r2SCAN gives RuCoPtNi(1 1 0) (P4mm) (5.6 Å thin film) (remark: doubtful) a net magnetization of 1.02 μB/atom.
PBEsol predicts that a 2D form of NiTiCl6 (R3) (1 monolayer) has a net magnetization of 0.25 μB/atom.
WC predicts that manganese bismuth (P63/mmc) has a net magnetization of 1.75 μB/atom. Measurements on it find a saturation moment per atom of 1.9 μB (low-temperature phase (LTP), low temperature, approximate, magnetometer).
PBE predicts that hexagonal iron germanide(10-10) (P6/mmm) (7.2 Å thin film) has a net magnetization of 0.88 μB/atom.
PBE predicts that L10 NiFe has a net magnetization of 1.64 μB/atom. Experimentally, Fe0.5Ni0.5 (alloy, Fm-3m) has a saturation moment per atom of 1.65 μB (magnetisation).
r2SCAN gives MnZn4Se5 (R3m) a net magnetization of 0.50 μB/atom.
PBE predicts that Fe3Ni2(0 0 1) (C2/m) (11.0 Å thin film) has a net magnetization of 1.87 μB/atom.
PBE gives Co2PtNiAl4 (Amm2) a net magnetization of 0.22 μB/atom.
PBEsol gives a sheet of VOCl (Pmmn) (2 layers) a net magnetization of 0.67 μB/atom.
r2SCAN gives the (0001) surface of Mn3Sn (P63/mmc) (4.2 Å film) a net magnetization of 2.66 μB/atom.
PBEsol gives LaCo2Ni2Zn (Ama2) a net magnetization of 0.42 μB/atom.
PBEsol predicts that NiAs-type chromium monotelluride has a net magnetization of 1.96 μB/atom. In the lab, it shows a saturation moment per atom of 1.2 μB (extrapolated to 0 K).